According to hybrid DFT (HSE06), Rh5PtNi4 in P3m1 (ε_[0001] = -3.6%, uniaxial) (remark: doubtful: the cells may be in different spin or electronic states, so their differences needn't come from the stated change) has a total magnetic moment per atom of 1.03 μB per atom.

According to hybrid DFT (HSE06), UAu2Si2 in P4/nmm (remark: not the ground state) has a formation energy from the elements of -0.47 eV/atom.

At the LDA (VWN) level, TmMn2Ge2 in I4/mmm shows a total magnetic moment per atom of 0.75 μB per atom.

According to DFT (r2SCAN), Sn3Si2GeN8 in Cm (at 5 GPa) has a low-frequency dielectric constant of 18.8.

According to HLE17, MgC2 in P42/mnm (+3% biaxial (100) strain at constant perpendicular cell length) has an electron band mass of 0.53 m_e.

As measured, unstrained Mo3Si (Pm-3n) has a volume of 14.61 Å³/atom (diffraction). At the DFT (PBEsol) level, A15 Mo3Si in Pm-3n (-1.5% biaxial strain in the (001) plane) shows a volume per atom of 14.1 Å³/atom.

According to DFT (PBEsol), WRuIr2O8 in Cmm2 (uniaxial ε_[100] = +3%, ε_⊥ = 0) has a near-Fermi-level density of states (DOS, window half-width ≈ 0.4 eV) of 0.531 states/eV per atom.

According to r2SCAN+D3(BJ), SbS in P-3m1 (remark: doubtful) has a cell parameter along the c axis of 22.66 angstrom.